According to DFT-HSE06, Ir16 Mg11 Nb4 Pb1 in I4/mmm, no. 139 has a density of states within about 0.4 eV of the Fermi energy of 0.145 states/eV per atom.
According to MS-B86bl, neutral O at an interstitial site (O_i) in C1 Hf8 N5 in Cm, no. 8 (28-atom cell) has a density of states within about 0.4 eV of the Fermi energy of 0.403 states/eV per atom.
At the DFT-HSE06 level, Ge1 Zr2 in I4/mmm, no. 139 shows a calculated energy band gap of 0.00 eV.
According to HISS+SOC, the (100) Br3 Pb1 Tl1 surface in Cmcm, no. 63 (8.7 Å film) has an ionization energy of 6.82 eV.
According to DFT-r2SCAN, Au1 Ir1 Nb1 V5 in Pmm2, no. 25 has a ΔEf of -0.28 eV/atom.
At the DFT-PBEsol level, Sc3 Sn2 Zn4 in P-62m, no. 189 shows a density of states within about 0.4 eV of the Fermi energy of 0.450 states/eV per atom, a VRH shear modulus G of 51.71 GPa, a VRH Young's modulus of 129.4 GPa, a c11 of 139.0 GPa, a c12 of 54.54 GPa and a c13 of 62.87 GPa.
At the DFT-r2SCAN level, Fe1 Mg1 Nb1 Ni1 in F-43m, no. 216 shows a calculated energy band gap of 0.00 eV.
At the mBEEF level, ZrWMo2S8 in P3m1 shows a density of states within about 0.4 eV of the Fermi energy of 0.132 states/eV per atom.
At the DFT (LDA) level, a sheet of Mo2S2SeTe in Pm (2 layers) shows a calculated Eg (direct) of 0.855 eV.
According to GFN1-xTB (tight binding), In on the Pt site (In_Pt) (site 2 of 2) in Pt2 S5 Se1 Ti1 in P3m1, no. 156 (7.14% In) has a calculated E_LUMO − E_HOMO of 0.000 eV.
According to DFT-r2SCAN, Al on the Zn site (Al_Zn) in Au2 Mg4 Zn1 in R-3m, no. 166 (1 in 7) has a lattice parameter along the a axis of 4.577 Å, a c-axis lattice parameter of 21.98 Å, a mean dopant–neighbour distance over the 14 closest atoms of 2.994 Å and a relative change in volume per atom of 0.139 %.
At the DFT-HSE06 level, Br on the Te site (Br_Te) (next to 2 Cd and 2 Zn) in ordered Cd0.6Zn0.4Se0.2Te0.8 in F222, no. 22 (1 in 12) (remark: doubtful: it includes the strain energy of another functional's geometry) shows a substitution energy of 1.04 eV.
At the DFT-PBEsol level, the (111) In2 Rh1 surface in Fm-3m, no. 225 (3.6 Å film) shows a surface energy per unit area of 0.96 J m-2.
At the EAM (force field) level, Co2 Fe2 Pd1 in I4/mmm, no. 139 shows a c44 of 113.0 GPa, a Poisson's ratio from the Hill-averaged bulk and shear moduli of 0.355, a polycrystalline longitudinal sound velocity of 5.276 km/s, a transverse sound velocity vt of the polycrystalline aggregate of 2.499 km/s and a θD^el of 365.8 K.
According to r2SCAN+SOC, a neutral Ni-site vacancy (V_Ni) in Ir3 Ni1 in Pmmm, no. 47 (32-atom cell, Ir-rich) (remark: doubtful: it includes the strain energy of another functional's geometry) has a formation energy of 1.50 eV.
According to DFT-r2SCAN, Ca4 F5 H3 in Pm, no. 6 (remark: doubtful) has a mh* (harmonic average over directions) of 2.824 m₀.
According to DFT (LDA), a neutral N vacancy (next to 1 Cr, 3 Ti and 2 V) in Ti4VCrN6 in C2/m (24-atom cell) has a density of states within about 0.4 eV of the Fermi energy of 0.557 states/eV per atom, a spin polarisation of the electronic states near the Fermi level of 6.88 %, a total spin magnetic moment of the cell of 2.857 μB and a largest on-site spin moment of 2.020 μB.
According to DFT-PBEsol, the (100) surface of CdSbP in C2 (4.4 Å film) has an ionization energy of 4.46 eV.
According to DFT-PBEsol, Ag1 Au3 Sb4 Te4 in Cm, no. 8 has a density of 8.989 g/cm³, an average nearest-neighbour interatomic distance of 2.768 Å, a lattice parameter along the a axis of 20.80 Å, a lattice constant b of 4.313 Å, a c-axis lattice parameter of 7.473 Å and an angle β between the conventional lattice vectors a and c of 110.8 deg.
At the DFT (LDA) level, Ag3 Cd1 in Pm-3m, no. 221 shows a density of states within about 0.4 eV of the Fermi energy of 0.262 states/eV per atom.
At the DFT-r2SCAN level, the (110) Ta4 Ti4 W3 surface in C2/m, no. 12 (8.9 Å film) shows a surface energy per unit area of 2.70 J m-2.
According to DFT-r2SCAN, ferroelectric LiNbO3 has a lattice parameter along the a axis of 5.131 Å and a c-axis lattice parameter of 13.88 Å. In the lab, it shows a = 5.149, c = 13.862 Å (ferroelectric rhombohedral, hexagonal setting, X-ray powder diffraction).
At the EV93 level, Cu substituting for Pd in ScPdNi2 in P4/mmm (1 in 8) (remark: doubtful) shows a total spin magnetic moment of the cell of 3.019 μB.
According to DFT-PBEsol, Bi on the Cu site (Bi_Cu) in Cr2 Cu1 Se4 in I4_1/amd, no. 141 (1 in 4) has a density of states within about 0.4 eV of the Fermi energy of 0.306 states/eV per atom, a spin polarisation of the electronic states near the Fermi level of 75.21 %, a total spin magnetic moment of the cell of 22.01 μB and a largest on-site spin moment of 2.858 μB.